{"formula": "K2ZnMnF7", "sg": "Imma", "xc": "PBE+U", "lattice parameter a [Å]": 7.719, "lattice parameter b [Å]": 10.82, "c-axis length [Å]": 8.025}
{"formula": "V2SeS", "sg": "P-6m2", "xc": "PBE", "remark": "not the ground state", "lattice parameter a [Å]": 3.567, "c-axis length [Å]": 5.857, "density ρ [g/cm^3]": 5.479, "nearest-neighbor distance averaged over all atoms [Å]": 2.489}
{"formula": "K2TaNbO6", "sg": "Amm2", "case": "-0.75% (001) biaxial strain", "xc": "PBEsol", "lattice parameter a [Å]": 3.952, "lattice parameter b [Å]": 7.904, "c-axis length [Å]": 8.087, "density ρ [g/cm^3]": 5.891, "nearest-neighbor distance averaged over all atoms [Å]": 2.104, "shortest bond length from Nb to its first coordination sphere [Å]": 1.891}
{"formula": "K2ZnMn2O6", "sg": "C222_1", "xc": "PBE+U", "lattice parameter a [Å]": 6.463, "lattice parameter b [Å]": 9.827, "c-axis length [Å]": 11.52}
{"formula": "K4ZnP2", "sg": "R-3m", "case": "-0.5% (0001) biaxial strain", "expt.": "unstrained K4ZnP2 (R-3m): a = 5.664 Å (single crystal, single-crystal X-ray diffraction)", "xc": "PBE", "lattice parameter a [Å]": 5.629, "c-axis length [Å]": 26.31, "density ρ [g/cm^3]": 1.958, "nearest-neighbor distance averaged over all atoms [Å]": 2.844, "shortest bond length from Zn to its first coordination sphere [Å]": 2.224, "maximum distance from Zn to its first-shell neighbors [Å]": 2.224}
{"formula": "SnBi2S6", "sg": "R3", "xc": "PBE+D3(BJ)", "lattice parameter a [Å]": 6.433, "c-axis length [Å]": 19.03, "density ρ [g/cm^3]": 5.325, "nearest-neighbor distance averaged over all atoms [Å]": 2.617, "shortest bond length from S to its first coordination sphere [Å]": 2.534, "maximum distance from S to its first-shell neighbors [Å]": 2.823}
{"formula": "BeCd3Hg3S7", "sg": "R3m", "xc": "LDA", "lattice parameter a [Å]": 3.996, "c-axis length [Å]": 69.59, "density ρ [g/cm^3]": 6.068, "nearest-neighbor distance averaged over all atoms [Å]": 2.409}
{"formula": "Sn2GeSi", "sg": "P3m1", "case": "at 4.5 GPa", "xc": "PBE", "lattice parameter a [Å]": 4.217, "c-axis length [Å]": 6.944, "density ρ [g/cm^3]": 5.250, "nearest-neighbor distance averaged over all atoms [Å]": 2.581, "shortest bond length from Ge to its first coordination sphere [Å]": 2.599, "maximum distance from Ge to its first-shell neighbors [Å]": 2.620}
{"formula": "Ga2PAs", "sg": "Cm", "case": "-0.8% uniaxial strain along [001]", "xc": "PBEsol", "lattice parameter a [Å]": 14.59, "lattice parameter b [Å]": 3.917, "c-axis length [Å]": 9.265, "density ρ [g/cm^3]": 4.796, "nearest-neighbor distance averaged over all atoms [Å]": 2.374, "shortest bond length from Ga to its first coordination sphere [Å]": 2.343}
{"formula": "FeCoAs2", "sg": "Pmn21", "case": "+2.4% biaxial strain in the (001) plane", "xc": "PBEsol", "lattice parameter a [Å]": 3.480, "lattice parameter b [Å]": 5.321, "c-axis length [Å]": 5.684, "density ρ [g/cm^3]": 8.349, "nearest-neighbor distance averaged over all atoms [Å]": 2.300, "shortest bond length from Fe to its first coordination sphere [Å]": 2.303}
{"formula": "Re2N3F3", "sg": "C2", "xc": "PBEsol", "lattice parameter a [Å]": 8.514, "lattice parameter b [Å]": 5.170, "c-axis length [Å]": 4.604, "density ρ [g/cm^3]": 7.752, "nearest-neighbor distance averaged over all atoms [Å]": 1.857, "β angle of the conventional unit cell [degrees]": 94.68}
{"formula": "SbVS4", "sg": "P-6m2", "case": "FM ordering", "xc": "PBE+D3(BJ)", "lattice parameter a [Å]": 3.346, "c-axis length [Å]": 11.93, "density ρ [g/cm^3]": 4.319, "nearest-neighbor distance averaged over all atoms [Å]": 2.507}